Crystal	Symmetry	System	Theory	Remark	Result	experiment
covellite CuS	P63/mmc	-	PBE0	-	ΔEf -0.2 eV per atom	formation enthalpy = -53.1 kJ/mol (covellite, 298.15 K)
Ca4LaO10B3	Cm, no. 8	-	vdW-DF2	-	elastic tensor component C33 147 GPa; elastic tensor component C44 32.3 GPa; elastic tensor component C66 45.0 GPa	-
beta-CdTeO3	-	-	DFT-r2SCAN	-	volume per atom 15 Å³/atom	volume = 14.95 Å³/atom (293 K, diffraction)
Ba4NaSb3O12	Im-3m, no. 229	-	HSEsol	of the electrons alone, at long wavelengths	n 1.95; birefringence magnitude 0.000	-
Fe4O5	Cmcm	-	DFT (LDA)	-	ΔEf -1.2 eV per atom	-
VTl3S4	I-43m, no. 217	-	DFT-HSE06	-	unit-cell parameter a 7.639 Å	a = 7.497 Å (cubic)
η-Ni3Ti	P6_3/mmc, no. 194	-	revPBE+D3	-	ΔEf -0.5 eV per atom	formation enthalpy = -138.8 kJ/mol, or -0.35964 eV/atom (298 K)
NaCl-type CsF	-	-	rVV10	-	ΔEf -2.8 eV per atom	formation enthalpy = -553.4 kJ/mol (298.15 K, evaluated thermochemical data)
rocksalt CaTe	Fm-3m, no. 225	-	r2SCANh	-	volume per atom 32 Å³/atom	volume = 31.93 Å³/atom (diffraction)
Hg3Cs2S4	Ibam, no. 72	-	r2SCAN+rVV10	-	E_coh 2.54 eV per atom	-
perovskite MgNaF3	Pnma, no. 62	-	r2SCAN+D4	-	orientation-averaged shear modulus G 47.3 GPa; polycrystalline elastic modulus E 118 GPa; ν (polycrystalline) 0.251; elastic tensor component C11 151 GPa; elastic tensor component C12 45.0 GPa; elastic tensor component C13 56.4 GPa	shear modulus = 46.7 GPa (orthorhombic perovskite, single crystal, 298 K, isotropic average)
Er2CdS4	Fd-3m	on the r2SCAN structure	r2SCAN0	4f levels left out	calculated smallest direct band-gap energy Eg,dir 3.07 eV	optical gap = 1.8 eV (spinel, approximate, optical absorption)